Simulation summary

Q: What does r2SCAN give for orthorhombic GdFeB4 (Pbam)?
A: The volume is 9.8 Å³/atom.

Task: estimate the r2SCAN result for CaAc2Si2 (P4/mbm).
Answer: volume 30.3 Å³/atom

Task: estimate the r²SCAN+rVV10 result for B3S3Br3 (P21/c).
Answer: volume 24.6 Å³/atom
In experiments on it, the volume is 26.09 Å³/atom (diffraction).

Task: estimate the r²SCAN+rVV10 result for tetragonal Cu2SiTe4 (P-42m).
Answer: volume 27.1 Å³/atom

Q: What does r2SCAN give for M'-EuTaO4?
A: The volume is 12.7 Å³/atom.

Q: What does r²SCAN+rVV10 give for trigonal RbNaIrCl6 (P312)?
A: The volume is 29.8 Å³/atom.

Q: What does r²SCAN+rVV10 give for triclinic YbSe4Br6 (P-1)?
A: The volume is 29.5 Å³/atom.

Task: estimate the r²SCAN+U result for monoclinic BaZnCoF6 (C2/c).
Answer: volume 15.5 Å³/atom

Task: estimate the r²SCAN+rVV10 result for triclinic C5H6O4 (P-1).
Answer: volume 9.0 Å³/atom
When C5H6O4 (P-1) is measured, the volume is 9.93 Å³/atom (295 K, diffraction).

Q: What does r2SCAN give for tetragonal CeCuOS (P4/nmm)?
A: The volume is 16.4 Å³/atom.
In the lab, CeCuOS (P4/nmm) shows a volume of 16.06 Å³/atom (diffraction).

Q: What does r2SCAN give for monoclinic ScNb5C5 (C2/m)?
A: The volume is 12.3 Å³/atom.

Q: What does r²SCAN+rVV10 give for monoclinic BaLa5Bi6 (C2/m)?
A: The volume is 37.6 Å³/atom.

Q: What does r2SCAN give for orthorhombic MgAg14Au (Amm2)?
A: The volume is 17.3 Å³/atom.

Task: estimate the r²SCAN+rVV10 result for Na2LaTmTe4 (P2/m).
Answer: volume 32.2 Å³/atom

Q: What does r2SCAN give for Ti3BiN (Cmcm)?
A: The volume is 16.0 Å³/atom.

Task: estimate the r2SCAN result for tetragonal Ca2Ir3PtSi4 (P-4m2).
Answer: volume 16.8 Å³/atom

Task: estimate the r2SCAN result for Zr6RhGa2 (P-62m).
Answer: volume 20.4 Å³/atom

Q: What does r2SCAN give for orthorhombic Ti3Nb3Al2 (Pmmm)?
A: The volume is 16.9 Å³/atom.

Task: estimate the r2SCAN result for orthorhombic YCu5In7 (Imm2).
Answer: volume 18.6 Å³/atom

Q: What does r²SCAN+rVV10 give for cubic antiperovskite Ba3SnN?
A: The volume is 33.3 Å³/atom.

Task: estimate the r²SCAN+rVV10 result for LiInTeSe (Cc).
Answer: volume 29.1 Å³/atom

Q: What does r²SCAN+rVV10 give for monoclinic Ra2Cu2PaSe5 (C2/m)?
A: The volume is 26.8 Å³/atom.

Task: estimate the r2SCAN result for monoclinic BaAuGa11 (C2/m).
Answer: volume 19.8 Å³/atom

Q: What does r2SCAN give for Sm2MnGa6 (Fm-3m)?
A: The volume is 19.0 Å³/atom.

Q: What does r2SCAN give for cubic Co3MnTe4 (P-43m)?
A: The volume is 26.2 Å³/atom.

Task: estimate the r2SCAN result for orthorhombic Tb3SbO7 (Cmcm).
Answer: volume 13.4 Å³/atom

Q: What does r²SCAN+rVV10 give for orthorhombic Re2O7 (P212121)?
A: The volume is 13.8 Å³/atom.
In experiments on Re2O7 (P212121), the volume is 14.38 Å³/atom (diffraction).

Q: What does r2SCAN give for monoclinic Ti6P2N (C2/m)?
A: The volume is 13.8 Å³/atom.

Task: estimate the r2SCAN result for monoclinic Ba6PtO5 (C2/m).
Answer: volume 23.1 Å³/atom

Task: estimate the r2SCAN result for monoclinic CaB6O10 (P21/c).
Answer: volume 10.2 Å³/atom

Q: What does r2SCAN give for MnRh6Zn (P4/mmm)?
A: The volume is 13.7 Å³/atom.

Task: estimate the r2SCAN result for orthorhombic BaInSn6 (Amm2).
Answer: volume 30.4 Å³/atom